Computed values

When SnSiC$_{2}$ [P3m1, No. 156] is calculated with DFT-PBEsol, the effective mass of electrons is 0.33 m₀.

We ran DFT-PBE on Al$_{4}$SeS$_{3}$ [Pm, No. 6] and found that its effective mass of electrons is 1.00 m₀.

When Al$_{5}$PAs$_{2}$Sb$_{2}$ [Cm, No. 8] (-2.4% uniaxial strain along [001]) is calculated with DFT-PBE, the effective mass of electrons is 0.37 m₀.

When PbCaTi2O6 [P4/mmm] is calculated with DFT-PBE (remark: doubtful), the effective mass of electrons is 0.64 m₀.

We ran WC on MgZnSeTe [Pmm2] (+1% biaxial strain in the (001) plane) and found that its effective mass of electrons is 0.13 m₀.

We ran DFT-PBEsol on Ba$_{2}$SrTi$_{3}$O$_{9}$ [Pm, No. 6] (+2.4% biaxial strain in the (001) plane) and found that its effective mass of electrons is 0.62 m₀.

When BaAg2GeS4 [I-42m] (+3% biaxial strain in the (001) plane, other dimensions held) is calculated with DFT-PBEsol (remark: doubtful: the gap is so narrow that the bands may be inverted), the effective mass of electrons is 0.19 m₀.

We ran DFT-PBEsol on monoclinic AlNbO$_{4}$ (remark: doubtful) and found that its effective mass of electrons is 1.30 m₀.

We ran DFT-PBE on TiGeC$_{2}$ [P6$_{3}$mc, No. 186] (remark: doubtful) and found that its effective mass of electrons is 0.56 m₀.

When Ag$_{2}$ClF [P4/mmm, No. 123] is calculated with DFT-r2SCAN, the effective mass of electrons is 0.35 m₀.

When CdZn$_{4}$S$_{5}$ [P3m1, No. 156] (-2% biaxial strain in the (0001) plane) is calculated with DFT-PBEsol, the effective mass of electrons is 0.19 m₀.

We ran DFT-PBEsol on B$_{5}$NP$_{4}$ [Cm, No. 8] (-2% uniaxial strain along [010]) and found that its effective mass of electrons is 0.39 m₀.

We ran AM05 on Zn$_{5}$Se$_{4}$Te [I$\bar{4}$m2, No. 119] (+4.5% shear strain between [110] and [001]) and found that its effective mass of electrons is 0.09 m₀.

When Sc$_{2}$InAlO$_{6}$ [R3, No. 146] (+2% biaxial strain in the (0001) plane) is calculated with DFT (LDA), the effective mass of electrons is 0.49 m₀.

We ran DFT-r2SCAN on Ge$_{3}$Hf$_{3}$N$_{8}$ [P$\bar{6}$, No. 174] and found that its effective mass of electrons is 0.33 m₀.

When GaB5N6 [P-62m] (-2.4% biaxial strain in the (11-20) plane) is calculated with SCAN, the effective mass of electrons is 0.69 m₀.

When CdZn3Se4 [P-43m] (+0.8% biaxial strain in the (001) plane) is calculated with DFT-PBEsol, the effective mass of electrons is 0.08 m₀.

We ran LAK on SnSi$_{3}$O$_{8}$ [C2, No. 5] and found that its effective mass of electrons is 0.65 m₀.

When Au$_{2}$BiAsO$_{8}$ [C2, No. 5] (+1% uniaxial strain along [100]) is calculated with PW91, the effective mass of electrons is 1.45 m₀.

When Cs$_{2}$Ge$_{2}$Cl$_{3}$I$_{3}$ [P$\bar{4}$m2, No. 115] is calculated with DFT-PBEsol, the effective mass of electrons is 0.10 m₀.

When NaAu$_{3}$O$_{2}$ [P$\bar{3}$m1, No. 164] is calculated with DFT-PBE (remark: doubtful), the effective mass of electrons is 0.88 m₀.

We ran optB88-vdW on tetragonal PbTiO$_{3}$ [P4mm, No. 99] (+2% biaxial strain in the (110) plane) (remark: doubtful) and found that its effective mass of electrons is 0.88 m₀.

We ran DFT-PBEsol on Sc$_{3}$C$_{2}$Br [P$\bar{3}$m1, No. 164] and found that its effective mass of electrons is 0.34 m₀.

Measurements on unstrained ZnO (P63mc) find an electron mass of 0.24 mₑ. We ran DFT-r2SCAN on ZnO [F$\bar{4}$3m, No. 216] (+1.8% shear strain between [001] and [110]) and found that its effective mass of electrons is 0.18 m₀.

We ran DFT-PBEsol on LiAgIn$_{2}$Te$_{4}$ [I$\bar{4}$, No. 82] and found that its effective mass of electrons is 0.10 m₀.

When ZrPtS$_{4}$ [P2/m, No. 10] (+3% uniaxial strain along [010], other dimensions held) is calculated with vdW-DF-C09, the effective mass of electrons is 0.47 m₀.

When In$_{3}$GaSe$_{3}$S [P3m1, No. 156] is calculated with PBE+D3(BJ), the effective mass of electrons is 0.09 m₀.

When Ge4ScBi3Te10 [Pm] is calculated with LAK, the effective mass of electrons is 0.16 m₀.

We ran SCAN on a 2D sheet of Mo$_{2}$S$_{3}$Se and found that its effective mass of electrons is 0.44 m₀.

When Ba$_{3}$SnTa$_{2}$O$_{9}$ [P6$_{3}$/mmc, No. 194] is calculated with DFT-PBEsol (remark: doubtful), the effective mass of electrons is 1.11 m₀.

When HfTi3O8 [Immm] (-0.75% uniaxial strain along [010]) is calculated with DFT-PBE (remark: doubtful), the effective mass of electrons is 1.05 m₀.

We ran DFT-r2SCAN on eitelite Na$_{2}$MgC$_{2}$O$_{6}$ (at 5 GPa) and found that its effective mass of electrons is 1.26 m₀.